Calculated properties

rVV10 run on Ba2CuTeO6 (C2/m) (remark: without LO-TO splitting) finished: highest zone-center phonon = 617 cm-1
AM05 run on WCl4 (tungsten tetrachloride) (C2/m) finished: spin moment of W = 0.00 μB
DFT (PBEsol) run on UB4 (P4/mbm) finished: spin moment of U = 0.00 μB
BEEF-vdW run on fluorite CdF2 (Fm-3m) finished: lattice constant a = 5.518 Å [expt.: a = 5.411 Å (fluorite)]
hybrid DFT (HSE06) run on CsSc(SeO3)2 (Pnma) finished: formation energy = -1.79 eV/atom
HSE06+D3 run on EuWO4 (I41/a) (remark: D3 may have made this false) finished: volume = 14.2 Å³/atom
revPBE+D3 run on half-Heusler zirconium nickel tin (F-43m) finished: bulk modulus = 134 GPa
PBEsol with its own U and V run on ZnCr2Se4 (Fd-3m), on the r2SCAN structure finished: spin moment of Cr = 3.28 μB [expt.: ordered moment 3 μB (for Cr, 4.2 K)]
B3LYP run on BaSO4 (barium sulfate) (Pnma) finished: calculated least direct gap = 8.22 eV
HSE06+D3 run on GdAgGe (P-62m) finished: lattice constant a = 7.041 Å, lattice constant c = 4.196 Å [expt.: a = 7.154, c = 4.237 Å (single crystal, single-crystal X-ray diffraction)]
r2SCAN+rVV10, corrected for spin-orbit coupling run on IrSb3 (Im-3) finished: calculated band gap = 0.42 eV
r2SCANh run on K2CuNbS4 (Fddd) finished: volume = 26.6 Å³/atom [expt.: volume 26.50 Å³/atom (diffraction)]
revPBE+D3 run on BaLa2ZnO5 (I4/mcm) finished: formation energy = -2.81 eV/atom
DFT (r2SCAN) run on theta-copper dialuminide (I4/mcm) finished: cohesive energy = 3.85 eV per atom
revPBE, Reuss's bound, as under hydrostatic pressure run on triclinic copper tungstate (P-1) (remark: it relaxed far from the starting structure) finished: bulk modulus = 11 GPa [expt.: bulk modulus 139 GPa]
revPBE run on RbPb2Br5 (I4/mcm) finished: formation energy = -1.14 eV/atom
HSE06+D3 run on dimorphite (tetraarsenic trisulfide) finished: formation energy = -0.07 eV/atom
r2SCAN+rVV10, corrected for spin-orbit coupling run on carlinite (thallium(I) sulfide) finished: formation energy = -0.35 eV/atom [expt.: Tl2S (R-3): formation enthalpy -22.7 kcal/mol (298 K)]
PBE+D3 run on Ca2CuO3 (Immm) finished: calculated band gap = 0.28 eV [expt.: band gap 1.7 eV (electron spectroscopy)]
BLYP run on KTA (potassium titanyl arsenate) finished: static dielectric constant = 18.6 [expt.: static permittivity 18]
r2SCAN+D3 run on Mn3O4 (I41/amd) (remark: D3 may have made this false) finished: bulk modulus = 147 GPa [expt.: bulk modulus 137.4 GPa]
SCAN run on indium antimonide-I finished: elastic constant C33 = 62.7 GPa, elastic constant C44 = 29.6 GPa, elastic constant C66 = 29.6 GPa [expt.: C44 30.2 GPa (cubic, single crystal, 298 K)]
r2SCAN+D4 run on Ni31Si12 (P321) finished: lattice constant a = 6.576 Å, lattice constant c = 12.112 Å [expt.: a = 6.671, c = 12.288 Å (hexagonal, X-ray diffraction)]
DFT (r2SCAN) run on kagome Fe3Sn2 (R-3m) finished: spin moment of Fe = 2.64 μB [expt.: ordered moment 2.02 μB (rhombohedral, for Fe, 4.2 K)]